DFT results

At the MACE-MPA-0 (a learned potential that was trained on PBE), at its own relaxed structure and not DFT's level, smithsonite (zinc(II) carbonate) (R3̄c) shows a formation enthalpy of -1.34 eV per atom. In the lab, ZnCO3 (R-3c) shows a formation enthalpy of -194.2 kcal/mol (298 K).
According to vdW-DF3-opt2, covellite CuS (P63/mmc) (remark: without LO-TO splitting) has a highest phonon wavenumber at q = 0 (without LO–TO splitting) of 431 cm-1. In experiments on CuS (P63/mmc), the highest zone-centre phonon is 475 cm⁻¹ (film, Raman spectroscopy).
According to B3LYP, wurtzite-derived Zn₂PN₃ has a calculated band gap of 4.36 eV. In experiments on it, the optical gap is 3.7 eV (at an unstated temperature, by diffuse reflectance spectroscopy, on a powder).
According to B3LYP, CsCl-type caesium bromide has a high-frequency dielectric constant ε∞ of 2.68. Experimentally, it has an electronic permittivity of 2.78.